DFT results

We ran HSE06@PBE on ordered AlP₀.₇₅As₀.₂₅ [Cm, monoclinic] (-1.2% [010] uniaxial strain) and found that its calculated smallest direct gap is 2.358 eV.
When La₃Al₃N₂O₆ [Cm, monoclinic] (+1.2% [001] uniaxial strain) is calculated with GGA-PBEsol, the calculated smallest direct gap is 2.468 eV.
We ran HSE06@PBE on epsilon-indium monoselenide [P6̄m2, hexagonal] and found that its calculated smallest direct gap is 0.893 eV. Experiment gives InSe (P-6m2) a band gap of 1.31 eV (4 K, near-band-edge photoluminescence peak).
When disilicon dinitride oxide [Cmc2₁, orthorhombic] (-2% [100] uniaxial strain) is calculated with HSE06@PBE, the calculated smallest direct gap is 6.541 eV.
We ran HSE on thallium niobate [Pbcm, orthorhombic] and found that its calculated smallest direct gap is 4.186 eV.
We ran PBE0 on Sr₂BiTaO₆ [R3̄, rhombohedral] and found that its calculated smallest direct gap is 4.185 eV.
We ran GGA-PBE on HfZr2GeO8 [I-4] (-0.5% biaxial strain in the (001) plane) and found that its calculated smallest direct gap is 4.419 eV.
When ZrTiN₂O [Cc, monoclinic] (-1% (001) biaxial strain) is calculated with HSE06+D3(BJ)-ATM, the calculated smallest direct gap is 3.016 eV.
When MoSeTe [P6̄m2, hexagonal] (-2% (0001) biaxial strain) is calculated with HSE06@PBE, the calculated smallest direct gap is 1.388 eV.
We ran GGA-PBEsol on ScBN₂ [P3m1, trigonal] (at p = 4 GPa) and found that its calculated smallest direct gap is 1.851 eV.
When ordered MoS₁.₅Se₀.₅ [Cm, monoclinic] is calculated with DFT-LDA, the calculated smallest direct gap is 1.424 eV.
We ran HSE06@PBE on GeBiSb3Te7 [P3m1] (+3% biaxial strain in the (0001) plane) (remark: doubtful: the step to a band edge, which was taken from another method's bands, may not hold here) and found that its calculated smallest direct gap is 0.220 eV.
We ran HSE06@PBE on Y₂InN₃ [P3̄m1, trigonal] (+1% [0001] uniaxial strain) and found that its calculated smallest direct gap is 1.899 eV.
We ran GW (G₀W₀@PBE) on wurtzite magnesium selenide (shear strain of +3.6% between the [0001] and [112̄0] directions) and found that its calculated smallest direct gap is 4.088 eV. In the lab, unstrained MgSe (zincblende, F-43m) shows a band gap of 4.0 eV.
We ran GW (G₀W₀@PBE) on chalcopyrite MgSiP2 [I-42d] and found that its calculated smallest direct gap is 2.038 eV. Experiment gives MgSiP2 (I-42d) a band gap of 2.03 eV (chalcopyrite).
We ran r²SCAN on omeiite (OsAs₂) and found that its calculated smallest direct gap is 1.054 eV.
We ran HSE on InGaAl2N4 [P-42m] (at 2.5 GPa) and found that its calculated smallest direct gap is 3.064 eV.
When RbLaTa2O7 [P4/mmm] (+3% biaxial strain in the (110) plane) is calculated with HSE06@PBE, the calculated smallest direct gap is 4.267 eV.
We ran GGA-PBE on NbVO₅ [Pmn2₁, orthorhombic] and found that its calculated smallest direct gap is 1.993 eV.
We ran GFN1-xTB (tight binding) on Cu₃AgBr₄ [P4̄3m, cubic] (+2% biaxial (001) strain at constant perpendicular cell length) and found that its calculated smallest direct gap is 2.055 eV.
When Rb2PtI6 [Fm-3m] (+3% biaxial strain in the (001) plane) is calculated with HSE, the calculated smallest direct gap is 1.214 eV. Experimentally, unstrained Rb2PtI6 (Fm-3m) has an optical gap of 1.33 eV (powder).
We ran HSE06@PBE on ordered W₀.₅Mo₀.₅Se₁.₇₅Te₀.₂₅ [Cm, monoclinic] (+0.75% (100) biaxial strain) and found that its calculated smallest direct gap is 1.548 eV.
When In2AsSb [P-4m2] (at 3 GPa) is calculated with HSE (remark: doubtful: the gap is so narrow that the bands may be crossed or inverted), the calculated smallest direct gap is 0.129 eV. In experiments on InAs0.50Sb0.50 (alloy, zinc blende, F-43m), the band gap is 0.11 eV (film, 5 K, magneto-infrared transmission).
We ran optB88-vdW on LaScBiAlO6 [R3] (+5.4% shear strain between [11-20] and [1-100]) and found that its calculated smallest direct gap is 2.598 eV.